wurtzite GaP by QSGW -> calculated smallest direct gap 2.630 eV [experimental value: GaP (P63mc): band gap 2.19 eV (nanostructure, film, 10 K, photoluminescence excitation)]
Ba2 Cu1 Sn2 Zn1 (space group P-6m2) by TM -> calculated band gap 0.0 eV